| Crystal | Space group | System | Theory | Remark | Result | experiment |
|---|---|---|---|---|---|---|
| Ta2Ni | Fmmm | - | DFT (PBEsol) | - | calculated VBM–CBM gap 0.00 eV | Ta2Ni (C16, I4/mcm): band gap 0 eV (a metal, no gap) |
| MgZnO2 | R-3m | - | r2SCAN meta-GGA | - | calculated smallest valence-to-conduction band gap at the same k-point 3.702 eV | MgZnO2 (alloy, P63mc): band gap 4.5 eV (film) |
| Ac4AsPH4Br2 | C2/m | - | r2SCAN meta-GGA | - | average electronic part of the relative permittivity 6.629; mean long-wavelength refractive index 2.575 | - |
| RbNa2H3 | Immm | - | DFT-LDA | - | E_form -0.28 eV per atom | - |
| Hf4CF3 | Pm-3m | with the lattice vectors of Hf4CN3 | DFT (PBEsol) | - | density of electronic states g(E) within roughly 0.2 eV on either side of the Fermi level 0.429 states/eV per atom | - |
| GaBP2 | P3m1 | - | HSE06 hybrid DFT | - | E_form -0.21 eV per atom | - |
| BaSc2AgZn | I4mm | - | DFT-LDA | - | V/N 24.5 Å^3/atom | - |
| In3Ga3S3TeSe2 | P31m | - | HSE06+D3(BJ) | - | E_form -0.58 eV per atom | - |
| NaLi2O9 | Imm2 | - | HSEsol | - | calculated VBM–CBM gap 0.00 eV | - |
| CaZn3 | Pm-3m | - | DFT-LDA | - | V/N 16.9 Å^3/atom | - |
| ZrSnO4 | C2/c | - | DFT-LDA | - | calculated VBM–CBM gap 3.15 eV | - |
| CdGaAsSe | R3m | on the lattice of CdGaAsS | r2SCAN meta-GGA | - | minimum optical phonon frequency ω_min at the Γ point (imaginary modes negative) 37.37 cm-1 | - |
| Ta3MoGeP3 | Amm2 | - | HSE06 hybrid DFT | doubtful: it includes the strain energy of another functional's geometry | E_form -0.78 eV per atom | - |
| Ta4Al | I4/m | - | DFT (PBEsol) | - | basal-plane resistivity due to electron-phonon scattering at 300 K 79.52 μΩ cm; c-axis resistivity due to electron-phonon scattering at 300 K 46.35 μΩ cm; electron-phonon coupling constant λ 0.777; electron mean free path at 300 K 2.212 nm | - |
| Zr2N2O | C2/m | - | r2SCAN+D3(BJ) | - | V/N 14.6 Å^3/atom | - |
| CdGePAs | I2_12_12_1 | - | MGGAC | - | calculated VBM–CBM gap 1.54 eV | - |